Crystal	Space group	Case	Method	Remark	Result	measured
LaOAt	-	S<sub>O</sub> in a sheet, substituted fraction x = 1/8	HSE	-	lattice parameter a 4.245 Å; out-of-plane distance between the outermost atoms 6.505 Å; average nearest-neighbor distance at the 4-coordinate dopant site 2.641 Å; per-atom area change ΔA/A<sub>0</sub> 3.598 %	-
CsRb4F5	C2/m	-	HSE	-	lattice parameter a 13.53 Å; lattice parameter b 4.075 Å; c 9.999 Å	-
Zr<sub>2</sub>PdNi<sub>3</sub>In<sub>2</sub>	P-4m2, #115	-	r²SCAN	-	lattice parameter a 4.486 Å; c 6.380 Å	-
CoSb<sub>2</sub>O<sub>3</sub>Br<sub>2</sub>	-	F<sub>O</sub> (site 2 of 2) in a sheet, substituted fraction x = 1/12	r²SCAN	not the ground state	lattice parameter a 5.270 Å; lattice parameter b 8.291 Å; out-of-plane distance between the outermost atoms 5.913 Å; average nearest-neighbor distance at the 3-coordinate dopant site 2.217 Å; per-atom area change ΔA/A<sub>0</sub> 2.114 %	-
zinc telluride (ZnTe)	P6<sub>4</sub>22, #181	Cd<sub>Zn</sub>, substituted fraction x = 1/12	r²SCAN	-	lattice parameter a 4.315 Å; c 9.779 Å; average nearest-neighbor distance at the 4-coordinate dopant site 2.832 Å; per-atom volume change ΔV/V<sub>0</sub> 1.724 %	-
15R-silicon carbide	R3m, #160	Mg<sub>Si</sub> (site 4 of 5), substituted fraction x = 1/35	r²SCAN	-	lattice parameter a 3.090 Å; c 37.88 Å; average nearest-neighbor distance at the 4-coordinate dopant site 2.107 Å; per-atom volume change ΔV/V<sub>0</sub> 1.037 %	-
FeNiTe	-	sheet	r²SCAN	-	lattice parameter a 4.033 Å; out-of-plane distance between the outermost atoms 4.546 Å	-
Mn<sub>2</sub>CoAl	P4mm, #99	Ni<sub>Co</sub>, substituted fraction x = 1/8	r²SCAN	-	lattice parameter a 2.943 Å; c 5.968 Å; average nearest-neighbor distance at the 14-coordinate dopant site 2.692 Å; per-atom volume change ΔV/V<sub>0</sub> 0.261 %	-
scandium monotelluride (ScTe)	P6<sub>3</sub>/mmc, #194	Sn<sub>Sc</sub>, 6.25% Sn substitution	r²SCAN	-	lattice parameter a 4.150 Å; c 13.89 Å; average nearest-neighbor distance at the 6-coordinate dopant site 3.073 Å; per-atom volume change ΔV/V<sub>0</sub> 1.960 %	-
IrRhPd	P-3m1, #164	-	r²SCAN	-	lattice parameter a 2.719 Å; c 13.36 Å; crystal density 15.59 g cm⁻³; mean NN distance 2.691 Å; smallest interatomic separation 2.677 Å	-
La<sub>3</sub>Ga<sub>4</sub>Cl	I4/mcm, #140	-	r²SCAN	-	lattice parameter a 8.195 Å; c 11.43 Å	a = 8.195, c = 11.363 Å (293 K, diffraction)
RbSbTe2	R-3m	Se substituting for Te, 1 in 14	r²SCAN	-	lattice parameter a 4.490 Å; c 25.60 Å; average nearest-neighbor distance at the 3-coordinate dopant site 2.958 Å; per-atom volume change ΔV/V<sub>0</sub> -1.284 %	-
HfSnS<sub>4</sub>	Imma, #74	-	r²SCAN	-	lattice parameter a 7.302 Å; lattice parameter b 7.348 Å; c 10.50 Å	-
In2S2Se	C2/c	-	HSE	-	lattice parameter a 11.63 Å; lattice parameter b 6.678 Å; c 7.220 Å; crystal density 5.324 g cm⁻³; mean NN distance 2.586 Å; conventional unit cell angle β 124.0 deg	-
Rh<sub>4</sub>Cu<sub>5</sub>	I4/mmm, #139	Al<sub>Cu</sub> (next to 4 Cu and 8 Rh), substituted fraction x = 1/15	r²SCAN	-	lattice parameter a 7.911 Å; c 3.651 Å; average nearest-neighbor distance at the 12-coordinate dopant site 2.626 Å; per-atom volume change ΔV/V<sub>0</sub> 0.571 %	-
TlPbBr<sub>3</sub>	Cmcm, #63	S<sub>Br</sub> (2-fold site), substituted fraction x = 1/18	HSE	-	lattice parameter a 4.419 Å; lattice parameter b 14.68 Å; c 11.22 Å; average nearest-neighbor distance at the 2-coordinate dopant site 2.718 Å; per-atom volume change ΔV/V<sub>0</sub> 0.343 %	-
K<sub>3</sub>ReH<sub>6</sub>	Fm-3m, #225	-	GGA-PBEsol	-	lattice parameter a 8.438 Å; crystal density 3.422 g cm⁻³; mean NN distance 2.083 Å; smallest interatomic separation 1.767 Å	-
TiNi<sub>2</sub>ZnAl<sub>4</sub>	I4/mmm, #139	Ta<sub>Ti</sub>, substituted fraction x = 1/4	r²SCAN	-	lattice parameter a 3.917 Å; c 14.11 Å; average nearest-neighbor distance at the 12-coordinate dopant site 2.795 Å; per-atom volume change ΔV/V<sub>0</sub> 0.007 %	-
Mg<sub>2</sub>CdZnTe<sub>4</sub>	Cm, #8	As<sub>Te</sub> (next to 2 Cd, 1 Mg and 1 Zn), substituted fraction x = 1/16	GGA-PBEsol	-	lattice parameter a 16.68 Å; lattice parameter b 4.409 Å; c 7.793 Å; average nearest-neighbor distance at the 4-coordinate dopant site 2.559 Å; per-atom volume change ΔV/V<sub>0</sub> -1.535 %	-
Ti<sub>6</sub>Ir<sub>7</sub>Al<sub>16</sub>	Fm-3m, #225	Ga<sub>Al</sub> (13-fold site), substituted fraction x = 1/16	r²SCAN	-	lattice parameter a 12.08 Å; average nearest-neighbor distance at the 13-coordinate dopant site 2.852 Å; per-atom volume change ΔV/V<sub>0</sub> 0.059 %	-
L10 NiFe	P4/mmm, #123	Mn<sub>Ni</sub>, substituted fraction x = 1/16	r²SCAN	-	lattice parameter a 2.516 Å; c 3.567 Å; average nearest-neighbor distance at the 12-coordinate dopant site 2.567 Å; per-atom volume change ΔV/V<sub>0</sub> 1.143 %	-
YB4	P4/mbm	-	r²SCAN	-	lattice parameter a 7.104 Å; c 4.018 Å	a = 7.099 Å (UB4 type, single crystal, 298 K)
CdP2	Pna21	B substituting for P (site 2 of 2), 1 in 16	r²SCAN	-	lattice parameter a 9.766 Å; lattice parameter b 5.380 Å; c 5.214 Å; average nearest-neighbor distance at the 2-coordinate dopant site 1.884 Å; per-atom volume change ΔV/V<sub>0</sub> -2.528 %	-
Ti10NiSnSb4	C2	-	r²SCAN	-	lattice parameter a 11.69 Å; lattice parameter b 10.46 Å; c 5.210 Å	-